Simulation summary

## hollandite-type KAlTi₃O₈ (201̄) surface (No. 8)
r²SCAN results
surface energy: 0.63 J/m^2

## Li₂CdSnS₄ (No. 82)
HSE06 results
lattice contribution to the a-axis thermal conductivity at 300 K (HSE06 + BTE): 5.35 W m⁻¹ K⁻¹
lattice contribution to the thermal conductivity along b at 300 K (Boltzmann transport, HSE06 hybrid functional): 5.35 W m⁻¹ K⁻¹
component of the lattice thermal conductivity tensor along c at 300 K (DFT-HSE06, BTE): 6.79 W m⁻¹ K⁻¹
thermal-conductivity-weighted median phonon mean free path at 300 K from HSE06 BTE calculations: 92.0 nm
average lattice thermal conductivity without isotope scattering at 300 K from the Boltzmann transport equation using HSE06: 6.01 W m⁻¹ K⁻¹
relative contribution of four-phonon processes to the scattering of heat-carrying modes at 300 K, from the Boltzmann transport equation with HSE06: 12.3 %

## TiNb₃C₄ (No. 65)
r²SCAN results
r2SCAN resistivity of a square wire of width 8 nm at 300 K, including any spin-orbit correction: 27.7 μΩ-cm
τ_Drude (300 K, r2SCAN, SOC-corrected where applicable): 5.2 fs
resistivity due to phonon scattering at 77 K, calculated with Ziman's formula: 2.24 μΩ-cm
r2SCAN plasma energy including any spin-orbit correction: 6.46 eV
(1/ρ)(dρ/dT) of the phonon-limited resistivity at 300 K in r2SCAN with any SOC correction: 0.429 % per K
ρ_max/ρ_min over directions (r2SCAN, SOC-corrected where applicable): 1.00

## K₃Sr₂SbO₆ (131) surface (No. 12)
r²SCAN results
surface energy: 0.51 J/m^2

## LuWN₂ (No. 2)
r2SCAN+rVV10 results
bulk modulus B_0: 277 GPa

## rocksalt CaTe
r2SCAN+rVV10 results
bulk modulus B_0: 42 GPa
observed: bulk modulus 41.8 GPa (rocksalt)

## Pd₅Ag₂Sb (No. 139)
r²SCAN results
atomic volume: 16.1 Å3/atom

## Sc₁₀Ge₃Sb₃ (112̄2) surface (No. 189)
r²SCAN results
surface energy: 1.20 J/m^2

## ScHf₂N₃ (No. 164)
r²SCAN results
formation energy per atom: -2.04 eV/atom

## Sc₄AsTe₃ (201) surface (No. 65)
r2SCAN+rVV10 results
work function φ: 3.43 eV

## 3R-LiTiS2 (R-3m)
r2SCAN+rVV10 results
remark: the magnetic order is undecided
net magnetization: 0.23 μ_B/atom

## CuNbO₃ (No. 12)
r2SCANh results
formation energy per atom: -2.17 eV/atom

## MgCd₂Se₃ (No. 44)
AMSET (on r2SCAN's bands) results
μ_e in the photodiode: 233.0 cm²/(V s)
photodiode hole mobility μ_h: 15.7 cm²/(V s)

## Ba₃Zn₂Sb₄ (No. 12)
r²SCAN results
formation energy per atom: -0.93 eV/atom

## Sb2Te3 (Pnma)
HSE06+D3 results
net magnetization: 0.00 μ_B/atom

## ordered BeTe₀.₆Se₀.₄ (No. 5), gap: HSE06, wavelength: 292, thickness: 500
r2SCAN with independent particles and HSE06's gap, at long wavelengths results
static refractive index in the independent-particle approximation: 2.53
independent-particle birefringence Δn in the long-wavelength limit: 0.002

## BaNb₂O₆ (No. 20)
HSE06 results
theoretical bandgap energy: 4.45 eV
observed: band gap 3.84 eV (powder, diffuse reflectance)

## Mn₃FeGe₂ (No. 38)
r2SCAN+rVV10 results
net magnetization: 0.00 μ_B/atom

## Co9Ge4B2 (I-42m)
r2SCAN, Reuss's bound at 300 K results
r2SCAN-calculated K_Reuss at 300 K: 184.0 GPa

## Tb₂Te₃ (No. 70)
HSE06 results
remark: 4f levels left out
theoretical E_g^dir: 1.19 eV
theoretical energy gap including spin-orbit interaction: 0.87 eV

## CuGaTeSe (No. 9)
r2SCANh results
formation energy per atom: -0.50 eV/atom

## ZrGe4O10 (P-1)
r²SCAN results
theoretical E_g^dir: 2.73 eV

## In2GeS (I-42d)
HSEsol results
formation energy per atom: -0.28 eV/atom

## BaAl(BO₃)F₂ (No. 190), temperature: 300
Boltzmann equation in the hybrid HSE06 results
mean phonon thermal conductivity at 300 K from Boltzmann transport with the HSE06 hybrid functional: 2.21 W m⁻¹ K⁻¹
lattice thermal conductivity along the least conductive direction at 300 K (BTE, HSE06): 1.73 W m⁻¹ K⁻¹
ratio of κ_L along the most conductive direction to that along the least conductive at 300 K (Boltzmann transport, HSE06): 1.41
avg. phonon linewidth/frequency (300 K, BTE, HSE06): 2.75 %
coherence (tunnelling) conductivity normalised to total κ_L at 300 K (HSE06 + BTE): 10.13 %

## CdClF (No. 129)
r2SCAN+rVV10 results
D_calc: 5.62 g/cm³
formation energy with respect to competing phases: 56 meV/atom
E_coh per atom: 3.10 eV/atom

## CaNb₃O₆ (No. 71)
HSE06 results
remark: the magnetic order is undecided
largest local moment: 0.20 Bohr magnetons
volume magnetization μ_0M: 0.00 T

## ZrMnSi (013) surface (No. 62)
r2SCAN+rVV10 results
work function φ: 4.05 eV

## Sr₃NiOs₂O₉ (112̄1) surface (No. 164)
r²SCAN results
remark: may be polar
surface energy: 1.33 J/m^2

## YSc₂N₃ (No. 164)
HSE06, with r2SCAN's spin-orbit correction results
theoretical bandgap of the photodiode absorber: 0.89 eV

## γ-In2S3 (P-3m1)
HSE06+D3 results
formation energy per atom: -0.69 eV/atom
observed: In2S3 (SOL-A): formation enthalpy -85 kcal/mol (298 K)

## MgBeGe₂P₄ (No. 82)
B3LYP, of the electrons alone, at long wavelengths results
optical anisotropy Δn: 0.068
RI: 2.953

## NaSbI₄ (No. 13), temperature: 600, bands: hse06, carriers: holes, doping: 19
phonons at Γ and the response to a field (r2SCAN+rVV10) results
relative permittivity ε_r (static, AMSET input): 12.8
effective polar optical phonon energy: 18 meV